Calculated properties

Calculations on rhombohedral Pb<sub>3</sub>Si<sub>4</sub>C<sub>3</sub> (R3m) with DFT (r2SCAN) yield a volume of 20.1 Å³/atom.
With SevenNet-0 (machine-learned potential), we obtain for tetragonal Y<sub>4</sub>Eu<sub>4</sub>Ba (I4/mmm) a volume of 38.8 Å³/atom.
Calculations on tetragonal PbBaSe<sub>3</sub> (I4/mcm) with PET-MAD-S 1.6 (machine-learned potential) yield a volume of 33.7 Å³/atom.
Calculations on trigonal TlMgO<sub>6</sub>Br (P-31c) with MACE-MPA-0 (machine-learned potential) yield a volume of 12.1 Å³/atom.
Calculations on Ba3Mg2Cu2Bi4 (P-3m1) (-1% biaxial strain in the (0001) plane) with SevenNet-l3i5+D3(BJ) (machine-learned potential) yield a volume of 31.3 Å³/atom.
Calculations on rhombohedral platinum sesquisulfide (R-3m) (under 4.5 GPa pressure) with rev-vdW-DF2 yield a volume of 16.7 Å³/atom.
Calculations on Ga6AlNSb6 (Imm2) with HISS yield a volume of 25.1 Å³/atom.
Calculations on Na4Cd4P2BiSb (Pm) with BEEF-vdW yield a volume of 26.7 Å³/atom.
With HSE12s, we obtain for tetragonal AuPt<sub>4</sub>Hf<sub>5</sub> (P4/mmm) a volume of 18.6 Å³/atom.
Calculations on MnWC2 (P63/mmc) with DFT (PBEsol) yield a volume of 9.2 Å³/atom.
With PET-OMat-S (machine-learned potential), we obtain for rhombohedral ordered ScTe<sub>0.5</sub>S<sub>0.5</sub> (R-3m) a volume of 21.4 Å³/atom.
With hybrid DFT (HSE06), we obtain for tetragonal Ga<sub>2</sub>IrHf<sub>5</sub> (I4/mmm) a volume of 18.8 Å³/atom.
Calculations on marcasite ferrous disulfide with PET-OMAD-S+D3(BJ) (machine-learned potential) yield a volume of 12.7 Å³/atom. In the lab, it shows a volume of 13.61 Å³/atom (diffraction).
Calculations on CaSe2 (C2/c) with hybrid DFT (HSE06) yield a volume of 26.1 Å³/atom.
Calculations on orthorhombic GaHgZnV (Amm2) with PET-OMat-S (machine-learned potential) yield a volume of 16.3 Å³/atom.
Calculations on rhombohedral ordered AlAs<sub>0.375</sub>Sb<sub>0.625</sub> (R3m) (R3m atomic arrangement with 38% mixed pairs) with DFT (PBEsol) yield a volume of 26.9 Å³/atom.
Calculations on hexagonal WK<sub>2</sub>F<sub>6</sub> (P-62m) with DFT (PBEsol) yield a volume of 13.4 Å³/atom.
With DFT (r2SCAN), we obtain for monoclinic HgCd<sub>2</sub>S<sub>2</sub>Te (Cm) (under 1 GPa pressure) a volume of 28.1 Å³/atom.
With MACE-MPA-0 (machine-learned potential), we obtain for orthorhombic GaAlPt<sub>2</sub>Rh (Cmmm) a volume of 14.9 Å³/atom.
Calculations on tetragonal AlIn<sub>3</sub>As<sub>2</sub>Sb<sub>2</sub> (P-4m2) with DFT (LDA) yield a volume of 29.0 Å³/atom.
Calculations on H8TiN2F6 (P-3m1) (at 2 GPa) with vdW-DF2 yield a volume of 8.3 Å³/atom. When H8TiN2F6 (P-3m1) at ambient pressure is measured, the volume is 8.39 Å³/atom (diffraction).
Calculations on rhombohedral ordered HgS0.2Se0.2Te0.6 (R3m, No. 160) (under biaxial strain of -1.6% in the (0001) plane) with SOGGA yield a volume of 30.6 Å³/atom.
Calculations on rhombohedral Ni<sub>3</sub>CoSi<sub>4</sub> (R3) with MACE-MPA-0 (machine-learned potential) yield a volume of 11.0 Å³/atom.
Calculations on Ba3CaS4 (P4/mmm) with PET-OMat-S (machine-learned potential) yield a volume of 31.4 Å³/atom.